Calculated properties

compound  space group  system  method  remark  result  lab value
tetragonal AlAs4S16Sc3  I-4  -  DFT-PBEsol  -  formation energy -0.57 eV/atom  -
A15 Nb3Si  -  point defect Pd_Nb, 1/24 substitution  vdW-DF3-opt1  -  density of states within about 0.4 eV of the Fermi level 0.898 states/eV per atom  -
trigonal Cu8HfIn3  P3m1  neutral point defect V_In (next to 12 Cu and 4 In), 36-atom host supercell, chemical potentials taken from the elemental phases  DFT-r2SCAN  -  formation energy 0.35 eV  -
MnPdNiGa  I-4m2  (100) surface, 3.8 Å film  DFT-r2SCAN  -  mean distance to the nearest neighbour 2.470 Å; distance between the film's outermost nuclei 2.339 Å; shortest distance between two atoms 2.404 Å  -
orthorhombic As3GaLa2Pd4  C222  point defect In_Pd (site 3 of 3), 1/12 substitution  DFT-HSE06  doubtful: it includes the strain energy of another functional's geometry  substitution energy 1.78 eV  -
Ge6C  R3m  neutral Ge vacancy (site 2 of 12), 42-atom cell, C-rich  MACE-MPA-0 (machine-learned potential)  -  formation energy 1.45 eV  -
rhombohedral LaPSY (11-20) surface  R3m  6.1 Å thick film  DFT-PBEsol  -  density of states within about 0.2 eV of the Fermi level 0.419 states/eV per atom  -
tetragonal Mg5PtRh4  P4/mmm  -  DFT-r2SCAN  -  volume 14.9 Å³/atom  -
trigonal GeSe  P3m1  -  SCAN  -  calculated band gap 0.22 eV  GeSe (Pnma): band gap 1.0 eV (single crystal, optical absorption)
SnSi3C  R3m  neutral Si vacancy (site 1 of 6), 40-atom cell, from the pure elements  vdW-DF2  doubtful: it includes the strain energy of another functional's geometry  formation energy 1.17 eV  -
orthorhombic Al5As3GaSb3  Pmm2  point defect Si_Sb (site 1 of 3), 1/6 substitution  DFT-PBEsol  -  substitution energy 0.90 eV  -
monoclinic BaPSb2  C2/m  neutral point defect Sb_P, 32-atom host supercell, chemical potentials taken from the elemental phases  optB88-vdW  doubtful: it includes the strain energy of another functional's geometry  formation energy 0.16 eV  -
tetragonal AgFeI4  I-4  neutral point defect V_Ag, simulation box of 30 atoms  DFT-HSE06  not the ground state  net spin moment of the cell 24 μB; largest spin moment on one atom 3.783 μB  -
monoclinic S3Se2Sn3Te  Cm  ultrathin sheet, 1-layer slab  DFT (LDA)  doubtful  electron affinity 5.77 eV  -
rhombohedral BaInRh2  R-3m  -  optB88-vdW  -  density of states within about 0.2 eV of the Fermi level 0.793 states/eV per atom; mean Fermi velocity 3.447 10⁵ m/s  -
monoclinic AlGa2InS6 (001) surface  C2/c  6.2 Å thick film  DFT-PBEsol  -  surface energy 0.36 J/m2  -